Computed values

At the DFT (r2SCAN) level, Na2Mg(PO4)F (space group Pbcn) (remark: without LO-TO splitting) shows an ω_max(Γ) of 1168 cm-1.
At the DFT (r2SCAN) level, Pr₂CoScO₆ (space group P2₁/c) (remark: without LO-TO splitting) shows an ω_max(Γ) of 712 cm-1.
At the DFT (r2SCAN) level, KNO₃ (space group Pmmn) (remark: without LO-TO splitting) shows an ω_max(Γ) of 1435 cm-1.
According to hybrid DFT (HSE06), LuNbO₄ (space group I4₁/amd) (remark: without LO-TO splitting) has an ω_max(Γ) of 933 cm-1.
At the DFT-PBEsol level, Li3Al3(BO3)4 (space group I-43d) (remark: without LO-TO splitting) shows an ω_max(Γ) of 1389 cm-1.
According to r²SCAN+rVV10, BaZn₂Cl₆ (space group P2) (remark: without LO-TO splitting) has an ω_max(Γ) of 320 cm-1.
According to DFT (r2SCAN), wurtzite ZnO (remark: without LO-TO splitting) has an ω_max(Γ) of 544 cm-1. As measured, ZnO (P63mc) has a highest zone-centre phonon of 552 cm⁻¹ (the silent B1 mode, at 10 K, by inelastic neutron scattering, on a single crystal).
According to DFT (r2SCAN), LiSbTeO₆ (space group P312) (remark: without LO-TO splitting) has an ω_max(Γ) of 681 cm-1.
According to hybrid DFT (HSE06), NaAlH4 (space group I41/a) (remark: without LO-TO splitting) has an ω_max(Γ) of 1810 cm-1. In experiments on it, the highest zone-centre phonon is 1762 cm⁻¹ (Raman).
At the r²SCAN+rVV10 level, LiScSe₂ (space group Fd3̄m) (remark: without LO-TO splitting) shows an ω_max(Γ) of 334 cm-1.
At the r²SCAN+rVV10 level, LiCuS (space group Cmcm) (remark: without LO-TO splitting) shows an ω_max(Γ) of 398 cm-1.
According to DFT (LDA), SnO₂ (space group P2/m) (remark: without LO-TO splitting) has an ω_max(Γ) of 753 cm-1. When SnO2 (rutile, P42/mnm) is measured, the highest zone-centre phonon is 779.5 cm⁻¹ (powder, 80 K, Raman spectroscopy).
At the r²SCAN+rVV10 level, BiGa₂Se₄ (space group P4/nnc) (remark: without LO-TO splitting) shows an ω_max(Γ) of 296 cm-1.
At the DFT (r2SCAN) level, Mg₆SbPN₂ (space group I4/mmm) (remark: without LO-TO splitting) shows an ω_max(Γ) of 514 cm-1.
According to DFT (r2SCAN), KBeScTe₃ (space group Cmcm) (remark: without LO-TO splitting) has an ω_max(Γ) of 430 cm-1.
At the r²SCAN+rVV10 level, CdZnSi₂As₄ (space group I4̄) (remark: without LO-TO splitting) shows an ω_max(Γ) of 399 cm-1.
At the DFT (r2SCAN) level, Ca₃Cu₂Zn₂P₄ (space group P3̄m1) (remark: without LO-TO splitting) shows an ω_max(Γ) of 322 cm-1.
According to DFT (r2SCAN), Sm₃CuSnS₇ (space group P6₃) (remark: without LO-TO splitting) has an ω_max(Γ) of 384 cm-1.
According to r²SCAN+rVV10, RbAl₃Te₅ (space group Cm) (remark: without LO-TO splitting) has an ω_max(Γ) of 374 cm-1.
At the r²SCAN+rVV10 level, SiO₂ (space group P2₁) (remark: without LO-TO splitting) shows an ω_max(Γ) of 1203 cm-1. As measured, SiO2 (P42/mnm) has a highest zone-centre phonon of 966.2 cm⁻¹ (Raman).
According to DFT (r2SCAN), KScH₂O (space group P4/mmm) (remark: without LO-TO splitting) has an ω_max(Γ) of 1224 cm-1.
According to r²SCAN+rVV10, Ba₃La₉AsSe₁₅ (space group R3) (remark: without LO-TO splitting) has an ω_max(Γ) of 175 cm-1.
At the r²SCAN+rVV10 level, ZrBr₂ (space group C2/m) (remark: without LO-TO splitting) shows an ω_max(Γ) of 268 cm-1.
According to r²SCAN+rVV10, KAgTe (space group P6₃/mmc) (remark: without LO-TO splitting) has an ω_max(Γ) of 148 cm-1.